Calculated properties

ScGe2 in Fddd
functional: HSE06
calculated energy band gap: 0.00 eV
observed: ScGe2 (Cmcm): band gap 0 eV (a metal, no gap)

Al2PAs, (110) film, about 8 Å thick, with N for the outermost As
functional: HSE06
calculated energy band gap: 1.83 eV

Mg3ZnAl3Ge2 in P-62m, (10-10) surface, 5.8 Å film
functional: r2SCAN-L
calculated energy band gap: 0.00 eV

ScAu<sub>8</sub>Ag<sub>2</sub>, thin film exposing the (100) face, ≈14-Å-thick layer, indices in the ordered crystal's lattice basis
functional: vdW-DF-cx
calculated energy band gap: 0.00 eV

PdHg(110) surface in P2<sub>1</sub>3, #198, film thickness 11.0 Å
functional: BLYP
calculated energy band gap: 0.00 eV

TiPd<sub>4</sub>Al<sub>3</sub>(11-20) surface in R-3m, #166, film thickness 10.9 Å
functional: r2SCAN
calculated energy band gap: 0.00 eV

Sr<sub>3</sub>SSe<sub>2</sub>(11-20) surface in P-3m1, #164, film thickness 8.7 Å
functional: HISS
calculated energy band gap: 3.17 eV

γ-Si<sub>3</sub>N<sub>4</sub>
functional: SOGGA
calculated energy band gap: 3.22 eV
observed: band gap 4.8 eV (c (cubic))